Simulation summary

Crystal, Symmetry, Case, Functional, Remark, Result, experiment
V8NiPd2Pt, C2/m, -, r2SCAN meta-GGA, -, "density of states within about 0.4 eV of the Fermi energy 1.002 states/eV per atom; maximum zone-centre vibrational frequency of the computational cell 310.4 cm-1; energy of mixing ΔE_mix (reference states: V4NiPd and V4PdPt, both in space group Cmmm) 5.203 meV/atom", -
PdNi3Si4, Amm2, "biaxial ε_∥ = -1%, (100) plane", optPBE-vdW, -, V/N 12.6 Å³ per atom, -
BaAgGe3, I4mm, -, optB88-vdW, -, density of states within about 0.2 eV of the Fermi energy 0.280 states/eV per atom, -
In4P2AsSb, P3m1, -, DFT (PBEsol), without LO-TO splitting, highest optical phonon frequency at Γ 310 cm-1, -
PtB2, Pmmn, -, AM05, -, computed electronic band gap 0.00 eV, -
Sc4InSiC2, P-6m2, -, SevenNet-l3i5 (machine-learned potential), -, formation enthalpy -0.58 eV per atom, -
Mg2Y3Sn, P-3m1, -, LDA (VWN)+SOC, -, density of states within about 0.2 eV of the Fermi energy 0.781 states/eV per atom, -
PbSn3Se4, Cmmm, -, r2SCAN meta-GGA, -, maximum zone-centre vibrational frequency of the computational cell 147.8 cm-1, -
Rh2Al3, I4/mmm, -, MACE-MPA-0 (machine-learned potential), -, V/N 13.8 Å³ per atom, -
MgTa2O6, P4_2/mnm, -0.8% strain applied along the [110] axis, r2SCAN meta-GGA, -, V/N 11.3 Å³ per atom, unstrained MgTa2O6 (P42/mnm): volume 11.38 Å³/atom (diffraction)
Sr4Bi2O, I4/mmm, -, HSE06 hybrid DFT, -, V/N 31.6 Å³ per atom, -
Ge3C, P3m1, "biaxial ε_∥ = -2.4%, (10-10) plane", HSE06 hybrid DFT, -, density of states within about 0.2 eV of the Fermi energy 0.097 states/eV per atom, -